Simulation summary

Within GFN1-xTB (tight binding), B5AlN4P2 [R3] (+1% biaxial strain in the (0001) plane, other dimensions held) is found to have an orientationally averaged effective hole mass (harmonic average) of 0.626 m_0, an E(ε) − E(0) of 3.139 meV/atom and an average of the two in-plane principal stresses (tension taken as positive) of 5.347 GPa.

Within r2SCAN, Pd3Te2 [#63] is found to have a formation energy of -0.34 eV/atom.

cadmium metaborate [#87] (fixed MgB2O4 cell) was studied in mTASK, where its calculated direct gap Eg,dir equals 5.918 eV.

B20 CrGe [P213] was studied in HSE06, where its calculated band gap Eg equals 0.00 eV.

Hf2MoO8Ti [#21] was studied in r2SCAN, where its formation energy equals -3.24 eV/atom.

AlCo5Si4 [#123] was studied in HSE06 (remark: doubtful), where its spin polarization ratio near the Fermi energy equals 46.55 %.

AlNi9Sn2 [#123] was studied in PET-OMat-S (machine-learned potential), where its atomic volume equals 12.4 Å3/atom.

ZnPbHg4S2Se4 [Cm] was studied in HSE06, where its atomic volume equals 28.5 Å3/atom.

C8O4Te2 [#58] was studied in HSE06+D3, where its calculated direct gap Eg,dir equals 1.645 eV.

Within HSE06, AgCdNaSSe [#156] (uniaxial [1-100] strain of +3%) is found to have a calculated band gap Eg of 0.64 eV.

Within PBEsol, AuMn3V2 [#194] is found to have an atomic volume of 12.6 Å3/atom.

Within LDA, MgPbSe2 [#59] is found to have a median optical transition energy of 2.809 eV.

Within r2SCAN+D3(BJ)-ATM, C2N2S2Se [Pnma] (+3.6% biaxial strain in the (001) plane, other dimensions held) is found to have an average electron effective mass of 0.87 m_0.

Within r2SCAN+rVV10, InO4Sn [#119] (ε_biax = -2.4% in the (110) plane) is found to have a density of states within about 0.2 eV of the Fermi energy of 1.066 states/eV per atom.

MoV2 [#194] was studied in PBEsol (remark: doubtful: the average over energy may be far from the value at the Fermi level itself, and can even change the other way), where its density of states within about 0.4 eV of the Fermi energy equals 1.010 states/eV per atom.

ε-molybdenum trioxide (sheared by +3% between the [100] and [010] axes) was studied in r2SCAN+rVV10, where its median optical transition energy equals 5.894 eV, its E(ε) − E(0) equals 2.478 meV/atom and its shear stress equals 2.142 GPa.

Within r2SCAN, AsC2SeSn4 [#187] is found to have a formation energy of 0.63 eV/atom.

tetragonal yttrium niobate (ε_biax = +2% in the (001) plane) was studied in r2SCAN (remark: doubtful), where its orientationally averaged effective hole mass (harmonic average) equals 1.868 m_0.

PbSe [I4/mmm] was studied in HSE06+BSE, where its median optical transition energy equals 2.860 eV.

Cl4F2K2Te [#139] was studied in HSE06 (remark: doubtful: two programs disagree under PBEsol), where its unit-cell parameter c equals 9.187 Å and its mean bond length between the Te site and its 2 nearest neighbours equals 2.024 Å.

CHF3 [#173] (at 8 GPa) was studied in r2SCANh, where its calculated direct gap Eg,dir equals 12.22 eV.

Within LDA, CH3Cl [P21/c] (remark: doubtful: it includes the strain energy of another functional's geometry) is found to have a formation energy of -0.33 eV/atom.

calcium peroxide [#139] was studied in HSE06, where its calculated band gap Eg equals 5.04 eV.

Nb2AgTe4 [P3m1] was studied in rev-vdW-DF2, where its calculated band gap Eg equals 0.00 eV.

Within LDA, scandium dioxide [#136] is found to have a formation energy of -2.86 eV/atom.

Within SevenNet-0 (machine-learned potential), Mn2VS4 [C2/m] is found to have a polycrystalline shear modulus in the Voigt-Reuss-Hill approximation of 36.73 GPa, a Hill Young's modulus EH of 90.40 GPa, a ν_VRH of 0.231, a longitudinal wave velocity of the polycrystalline aggregate of 4.793 km s⁻¹, a polycrystalline transverse sound velocity of 2.836 km s⁻¹ and a ΘD (elastic) of 379.1 K.

Within r2SCAN+rVV10, CuSnF6 [P-31c] is found to have an atomic volume of 12.3 Å3/atom. In experiments on CuSnF6 (R-3), the volume is 13.12 Å³/atom (diffraction).

CaH2S2 [#164] was studied in r2SCAN+rVV10, where its lattice parameter a equals 4.339 Å, its unit-cell parameter c equals 5.820 Å, its mass per unit volume equals 1.858 g cm⁻³ and its mean nearest-neighbor separation equals 1.643 Å.

Within PBEsol+DMFT, CoNi4Cu3 [Cmm2] is found to have a max. long-lived d moment (PM state) of 1.358 μB, an instantaneous d-shell moment (maximum over sites) of 1.755 μB and an effective mass enhancement of 3.097.

Within OFR2, IrRhSi2 [#11] (ε_biax = -1% in the (010) plane) (remark: doubtful: the average over energy may be far from the value at the Fermi level itself, and can even change the other way) is found to have a density of states within about 0.2 eV of the Fermi energy of 0.390 states/eV per atom.

CoGeNi3Si3 [#146] (ε_biax = -3% in the (0001) plane) was studied in LDA, where its density of states within about 0.2 eV of the Fermi energy equals 0.398 states/eV per atom.

AgAu2In2Pd [#156] was studied in TM (remark: doubtful: it includes the strain energy of another functional's geometry), where its formation energy equals -0.24 eV/atom.